With rev-vdW-DF2, we obtain for a neutral Be interstitial in α-BeCl2 [Ibam] (30-atom cell, Be-rich) an E_f of 2.65 eV. Calculations on neutral interstitial H in Sn₃GeO₈ [Pmmm, no. 47] (24-atom host supercell, chemical potentials taken from the elemental phases) with SevenNet-0+D3(BJ) (machine-learned potential) yield an E_f of 0.09 eV. Calculations on a (101̄0)-oriented surface of fully lithiated graphite (LiC₆) (3.7-Å-thick slab) with PBEsol yield an E_vac − EF of 6.26 eV. Calculations on the (11-20) surface of SnGe [P63/mmc] (9.7 Å film) with LDA yield an avg. NN distance rNN of 2.788 angstrom, a distance between the top and bottom atomic planes of the slab of 7.740 angstrom and a smallest interatomic separation of 2.744 angstrom. Calculations on BiSbSe₃ [R3m, no. 160] with PBE+D3(BJ) yield a V/N of 27.1 Å³/atom. With SCAN, we obtain for NbTaN₂ [Pmm2, no. 25] a density of states N(E) averaged over approximately EF ± 0.4 eV of 0.072 states/eV per atom. Calculations on HgCuBa₂S₄ [P4/mmm, no. 123] with r²SCAN+D3(BJ) (remark: doubtful) yield a density of states N(E) averaged over approximately EF ± 0.4 eV of 0.112 states/eV per atom. Calculations on an Al-on-Ga substitution in GaInAs₂ [P3m1, no. 156] (on 1 of 9 sublattice sites) with PBEsol yield a lattice parameter along the a axis of 4.144 angstrom, a unit-cell parameter c of 6.846 angstrom, an average distance from the impurity site to the 4 nearest atoms of 2.498 angstrom and a relative change in volume per atom of 0.053 %. Calculations on the (110) CsCl-type AlRu surface (10.5-Å-thick slab) with PBE (remark: doubtful: it includes the strain energy of another functional's geometry) yield a surface formation energy of 2.19 J m⁻². Calculations on GaIn₂Al₅As₈ [I4̄m2, no. 119] with PET-MAD-S 1.6 (machine-learned potential) yield a bulk elastic modulus of 64 GPa. Experiment gives MnNi3 (Pm-3m) a volume of 11.60 Å³/atom (diffraction). Calculations on L12 MnNi₃ with MEAM (force field) yield a V/N of 11.3 Å³/atom. With PBE0@PBE, we obtain for the (112̄0) GaAl₂P₂As surface [P3m1, no. 156] (7.9-Å-thick slab) a calculated Eg^dir of 2.854 eV. With PBEsol, we obtain for MoNbN₂ [P6̄m2, no. 187] a V/N of 10.3 Å³/atom. With WC, we obtain for the (001) NbLiO₃ surface [C2/c, no. 15] (9.8-Å-thick slab) (remark: doubtful: it includes the strain energy of another functional's geometry) a surface formation energy of 2.48 J m⁻². With SevenNet-0 (machine-learned potential), we obtain for ZnMg₃Si₄O₁₂ [C2, no. 5] a ΔHf of -2.68 eV per atom. Calculations on the (100) AuPS₄ surface [I4̄, no. 82] (16.4-Å-thick slab) with HSEsol yield a calculated Eg of 0.86 eV.